First-principles data

[GGA-PBEsol] orthorhombic In₃PSb₂ (space group No. 44): B_0 = 49 GPa
[GGA-PBEsol] cubic Ga₂LiRu (space group No. 225): B_0 = 132 GPa
[PET-OMat-S (machine-learned potential)] hexagonal MoN₂Ta (space group No. 187): B_0 = 354 GPa
[GGA-PBEsol] TiMoN2 (space group Imm2), -0.8% biaxial strain in the (001) plane: B_0 = 360 GPa
[GGA-PBEsol] cubic SiVW (space group No. 216): B_0 = 164 GPa
[GGA-PBEsol] KCdP (space group P4/nmm): B_0 = 33 GPa
[PET-OMAD-S (machine-learned potential)] fcc technetium: B_0 = 266 GPa [lab value: Tc (hcp, P63/mmc): bulk modulus 278 GPa (polycrystal, 298 K)]
[GGA-PBE] rock-salt sodium fluoride (space group No. 225): B_0 = 45 GPa [lab value: bulk modulus 48.53 GPa (NaCl structure, 298 K, from single-crystal elastic constants)]
[GGA-PBEsol] rock-salt PbTe (space group Fm-3m), at 2 GPa: B_0 = 54 GPa [lab value: PbTe (NaCl-type, Fm-3m) at ambient pressure: bulk modulus 38.9 GPa (298 K, X-ray diffraction)]
[PET-OMAD-S (machine-learned potential)] L12 scandium trialuminide, under an applied pressure of 15 GPa: B_0 = 143 GPa [lab value: ScAl3 (L12 ordered cubic, Pm-3m) at ambient pressure: bulk modulus 91.5 GPa (298 K)]
[rigid-ion Morse (force field)] TiSiO4 (space group Cmmm): B_0 = 268 GPa
[GGA-PBEsol] tetragonal Ga₂NP (space group No. 115): B_0 = 118 GPa
[GGA-PBEsol] Sr4SeO3 (space group Pm-3m): B_0 = 68 GPa
[GGA-PBEsol] rhombohedral ordered AlSb₀.₇₅As₀.₂₅ (space group No. 160): B_0 = 57 GPa
[PET-OMAD-S (machine-learned potential)] tetragonal AgAl (space group No. 123): B_0 = 99 GPa
[GGA-PBEsol] monoclinic zirconium dioxide, under an applied pressure of 6 GPa: B_0 = 172 GPa [lab value: ZrO2 (ZrO2 type, 7-coordinated, P21/c) at ambient pressure: bulk modulus 210 GPa]
[GGA-PBEsol] hexagonal hafnium diboride: B_0 = 266 GPa [lab value: bulk modulus 210 GPa (298 K, derived from measured Young's and shear moduli; common value for TiB2, ZrB2 and HfB2)]
[GGA-PBEsol] InAl2Sb2As (space group I-4m2): B_0 = 55 GPa
[GGA-PBEsol] HfVWC2 (space group R3m): B_0 = 254 GPa
[RPBE] B2 RuAl (space group Pm-3m): B_0 = 193 GPa [lab value: bulk modulus 208 GPa (polycrystal, experimental column of Table 8)]
[GGA-PBEsol] cubic GePtZr (space group No. 216): B_0 = 160 GPa
[PET-OMat-S (machine-learned potential)] hexagonal C₂SiTa (space group No. 187): B_0 = 190 GPa
[GGA-PBE] Na3AgBr4 (space group Pm-3m): B_0 = 24 GPa
[PET-OMAD-S (machine-learned potential)] tetragonal platinum(II) sulfide (PtS) (space group No. 131), under an applied pressure of 5 GPa: B_0 = 152 GPa